{"formula": "AlZn3", "sg": "C2/m, monoclinic", "case": "ε_biax = +2% in the (010) plane, all other strains zero", "xc": "r2SCAN", "electronic DOS in a window of about ±0.2 eV centered on the Fermi energy [states/eV per atom]": 0.281, "Fermi velocity averaged over the Fermi surface [10⁵ m/s]": 13.90, "average in-plane stress (σ_xx + σ_yy)/2 (tensile > 0) [GPa]": 3.903}
{"formula": "B3N2P", "sg": "I-4m2, tetragonal", "case": "+1.5% biaxial strain parallel to (110)", "xc": "DD-r²SCANH", "theoretical bandgap energy [eV]": 2.16}
{"formula": "InKCs2Br4", "sg": "P2/m, monoclinic", "xc": "PET-OMAD-S (machine-learned potential)", "remark": "without LO-TO splitting", "highest Γ-point phonon frequency [cm-1]": 112}
{"formula": "W3NbTa2C3", "sg": "P3m1, trigonal", "xc": "PBEsol", "heat of formation [eV/atom]": -0.38}
{"formula": "ZnHg2Cd2Te5", "sg": "R3m, rhombohedral", "xc": "PBEsol", "C44 [GPa]": 13.36, "VRH Poisson's ratio": 0.342, "longitudinal sound velocity v_l (polycrystalline) [km/s]": 3.065, "S-wave velocity of the polycrystalline material [km/s]": 1.502, "elastic Debye temperature θ_D [K]": 156.5}
{"formula": "Nb2SO3", "sg": "Pm", "xc": "TM", "remark": "doubtful: it includes the strain energy of another functional's geometry", "ΔE_mix vs. R3m NbO2 and R3m NbS2 [meV per atom]": 23.61}
{"formula": "Mo3Nb2", "sg": "I4/mmm, tetragonal", "xc": "PBEsol", "lowest Γ-point phonon frequency excluding acoustic modes (imaginary reported as negative) [cm-1]": 113.0, "phonon contribution to the basal-plane electrical resistivity at 300 K [μΩ cm]": 4.672, "ρ_c (phonon-limited, 300 K) [μΩ cm]": 5.630, "e-ph coupling constant": 0.261, "electron mean free path at 300 K [nm]": 17.30, "experiment": "Nb0.4Mo0.6 (alloy, bcc, Im-3m): electron–phonon coupling constant 0.31 (by McMillan's formula)"}
{"formula": "InGa3Al2P4As2", "sg": "Cm", "xc": "r2SCAN", "ε_∞ (isotropic average)": 9.273, "long-wavelength refractive index n_∞ averaged over polarisation directions": 3.045}
{"formula": "Sn2ZnMgAs4", "sg": "I-4, tetragonal", "xc": "HSE06", "ω_max(Γ) of the simulation cell [cm-1]": 302.9, "ΔE_mix vs. I-42d ZnSnAs2 and I-42d MgSnAs2 [meV per atom]": 6.424}
{"formula": "GaIn2NaF6", "sg": "Fm-3m, cubic", "xc": "r2SCAN", "heat of formation [eV/atom]": -2.50}
{"formula": "Li2H6PtO6", "sg": "P-3", "case": "-0.75% biaxial strain in the (0001) plane", "xc": "GW (G0W0 from HSE06)", "theoretical bandgap energy [eV]": 6.12}
{"formula": "Mg2Sr2SiGe", "sg": "P4mm, tetragonal", "case": "ε_[110] = -2.25%, uniaxial", "xc": "SCAN", "mean atomic volume [Å3/atom]": 25.5}
{"formula": "IrTa", "sg": "P4/mmm, tetragonal", "case": "ε_[100] = +1%, uniaxial", "xc": "LDA", "electronic DOS in a window of about ±0.2 eV centered on the Fermi energy [states/eV per atom]": 0.712, "Fermi velocity averaged over the Fermi surface [10⁵ m/s]": 6.554, "total energy per atom referenced to zero strain [meV per atom]": 1.837, "σ_uniaxial (tensile > 0) [GPa]": 3.751}
{"formula": "BiIn2LiI6", "sg": "R3, rhombohedral", "xc": "HISS", "theoretical direct gap E_g,dir [eV]": 2.449, "orientationally averaged effective hole mass (harmonic average) [mₑ]": 0.754, "arithmetic mean of the Voigt and Reuss shear moduli [GPa]": 4.43, "Young's modulus E in the Hill approximation [GPa]": 11.33, "C11 [GPa]": 17.24, "C12 [GPa]": 7.96}
{"formula": "β-molybdenum digermanide", "case": "ε_[001] = -0.8%, uniaxial", "xc": "OFR2", "electronic DOS in a window of about ±0.2 eV centered on the Fermi energy [states/eV per atom]": 0.181, "Fermi velocity averaged over the Fermi surface [10⁵ m/s]": 4.000, "total energy per atom referenced to zero strain [meV per atom]": 0.896, "σ_uniaxial (tensile > 0) [GPa]": -2.714}
{"formula": "AgPtMo6", "sg": "Pm-3, cubic", "xc": "PBEsol", "VRH Poisson's ratio": 0.357, "longitudinal sound velocity v_l (polycrystalline) [km/s]": 5.644, "S-wave velocity of the polycrystalline material [km/s]": 2.658, "elastic Debye temperature θ_D [K]": 358.5}
{"formula": "NbTaHfC2", "sg": "C2, monoclinic", "xc": "HSE06", "electronic DOS in a window of about ±0.4 eV centered on the Fermi energy [states/eV per atom]": 0.248, "ω_max(Γ) of the simulation cell [cm-1]": 720.7}
{"formula": "Cs2TiF6 (cesium hexafluorotitanate)", "sg": "Fm-3m, cubic", "xc": "HSE06", "heat of formation [eV/atom]": -3.43}
{"formula": "AlSrNaH6", "sg": "F-43m, cubic", "case": "+1.5% [001]/[110] shear strain", "xc": "r2SCAN", "remark": "without LO-TO splitting", "highest Γ-point phonon frequency [cm-1]": 1585}
{"formula": "LuYO2H2", "sg": "P-4m2, tetragonal", "xc": "PBEsol", "heat of formation [eV/atom]": -2.33}
{"formula": "Cu2SrSiSe2Te2", "sg": "C2, monoclinic", "xc": "PET-MAD-S 1.6 (machine-learned potential)", "lowest Γ-point phonon frequency excluding acoustic modes (imaginary reported as negative) [cm-1]": 43.31}
{"formula": "CsPbI3 (cesium lead iodide)", "sg": "I4/mcm, tetragonal", "xc": "HSE06", "theoretical density [g cm⁻³]": 4.811, "nearest-neighbor distance averaged over all atoms [Å]": 3.361, "a-axis lattice constant [Å]": 8.790, "lattice parameter c [Å]": 12.88, "⟨d⟩ from the I site to its 2 NNs [Å]": 3.211}
{"formula": "L12-ordered Pt3Co", "case": "-3% biaxial strain parallel to (001)", "xc": "r²SCAN+rVV10", "total magnetic moment per atom [μB/atom]": 0.75, "experiment": "unstrained Co0.25Pt0.75 (Pm-3m): saturation moment per atom 0.7 μB"}
{"formula": "LiHBrI", "sg": "Pm", "xc": "HSE06+BSE", "binding energy of the lowest Q = 0 exciton [eV]": 0.617, "excitation energy of the lowest-lying bright excitonic state [eV]": 4.054, "index of refraction n at a wavelength of 589 nm accounting for electron-hole attraction": 2.073}